hexagonal Sr3Ti2MnO9 [P63/mmc, no. 194]
functional: PBE+U
atomic volume: 12.3 Å3/atom

trigonal ordered CdS0.25Se0.25Te0.5 [P3m1, no. 156]
functional: DFT-PBE
atomic volume: 32.0 Å3/atom

trigonal Cd3SSeTe [P3m1, no. 156], +1.5% biaxial strain in the (0001) plane
functional: DFT-PBEsol
remark: without LO-TO splitting
maximum zone-center phonon frequency (no LO-TO splitting): 264 cm^-1

rhombohedral In2NP [R3m, no. 160]
functional: DFT-PBE
atomic volume: 21.0 Å3/atom

orthorhombic Ga5AlP6 [C222, no. 21]
functional: GFN1-xTB (tight binding)
atomic volume: 22.3 Å3/atom

Co2NiAl6 [P-3m1]
functional: DFT-r2SCAN
DOS near EF (about ±0.2 eV): 0.554 states/eV per atom

cubic CsGaO2 [Fd-3m, no. 227], at 5 GPa
functional: DFT-r2SCAN
atomic volume: 17.8 Å3/atom

WMoAl10 [P312], at 8 GPa
functional: PET-OMat-S (machine-learned potential)
atomic volume: 14.7 Å3/atom

GaP (gallium(III) phosphide)
functional: r2SCAN+D4
compression modulus: 90 GPa
lab value: bulk modulus 88.7 GPa

MoS2 (molybdenum disulphide), two-dimensional structure, on the lattice of MoSe2
functional: DFT-HSE06
ionization potential (IP): 6.13 eV

hexagonal cadmium telluride
functional: PBE+D3
ΘD (elastic): 149.2 K
lab value: CdTe (phase not stated): Debye temperature 158 K (low-temperature limit)

monoclinic ordered HgS0.75Te0.25 [Cm, no. 8]
functional: Stillinger-Weber (force field)
Hill-averaged shear modulus GH: 20.25 GPa
VRH-averaged elastic modulus E: 54.63 GPa
νH: 0.349
polycrystalline longitudinal sound velocity: 3.326 km/s
polycrystalline transverse sound velocity: 1.602 km/s
ΘD (elastic): 178.7 K

tetragonal Gd2O3 (gadolinia) [P-4m2, no. 115]
functional: DFT-r2SCAN
remark: doubtful: it includes the strain energy of another functional's geometry
formation energy per atom: -3.53 eV atom⁻¹
lab value: Gd2O3 (Ia-3): formation enthalpy -1819.6 kJ/mol (298.15 K)

Si2GeSn [Pmma], +0.8% uniaxial strain along [100]
functional: SevenNet-0 (machine-learned potential)
elastic strain energy: 0.268 meV atom⁻¹
uniaxial stress σ (positive in tension): 0.446 GPa

trigonal YAlP2 [P3m1, no. 156]
functional: DFT-PBE
elastic tensor component C13: 48.01 GPa
elastic tensor component C33: 104.4 GPa
elastic tensor component C44: 1.04 GPa
νH: 0.435

orthorhombic MnAs (manganese arsenide) [Pnma, no. 62]
functional: LAK
net magnetization: 1.20 Bohr magnetons per atom
lab value: MnAs (phase not stated): saturation moment per atom 1.7 μB (low-temperature saturation value)

orthorhombic Cu2ScGaO4 [Imm2, no. 44]
functional: DFT (LDA)
me*: 0.61 m_0

WMoO6 [P21]
functional: DFT-PBEsol
lowest zone-center optical phonon frequency (negative if imaginary): 48.89 cm^-1

orthorhombic ordered GaTe0.5S0.5 [Ima2, no. 46]
functional: DFT-PBEsol
remark: doubtful: the gap is so narrow that the bands may be crossed or inverted
calculated smallest direct gap: 0.051 eV

FeMn3Zn4 [P4/mmm], +1% biaxial strain in the (001) plane
functional: PBE+rVV10L
net magnetization: 1.33 Bohr magnetons per atom

trigonal Mg2ZnO3 [P-3m1, no. 164], +2% uniaxial strain along [0001], other dimensions held
functional: DFT-PBE
elastic strain energy: 3.527 meV atom⁻¹
uniaxial stress σ (positive in tension): 6.105 GPa

In2AlN3 [Immm]
functional: WC
hole eff. mass (directional harmonic avg.): 0.524 m_0

hexagonal ordered LaRu3Si0.5Ge1.5 [P-6m2, no. 187]
functional: WC
calculated band gap: 0.00 eV

α-Ta5Si3 [I4/mcm], +1% biaxial strain in the (110) plane, other dimensions held
functional: DFT-PBEsol
DOS near EF (about ±0.4 eV): 0.373 states/eV per atom
elastic strain energy: 4.874 meV atom⁻¹
⟨σ∥⟩ (tension positive): 5.110 GPa